Calculated properties

RhCu [P-6m2] / DFT (PBE) / net magnetic moment: 0.19 μB/atom
β-manganese(IV) oxide [P4_2/mnm], -1.5% (100) biaxial strain / DFT (PBE) / density of states within about 0.2 eV of the Fermi level: 0.176 states/eV per atom / largest spin moment on one atom: 2.486 μB / energy relative to the unstrained cell: 2.427 meV/atom / mean in-plane stress, positive in tension: -2.959 GPa; vs expt.: unstrained MnO2 (rutile, P42/mnm): ordered moment 2.34 μB (for Mn, neutron scattering)
HfNb3O8 [Immm] / DFT (LDA) / density of states within about 0.4 eV of the Fermi level: 0.533 states/eV per atom
Ti2Zr3N5 [R-3m] / DFT (PBE) / calculated band gap: 0.00 eV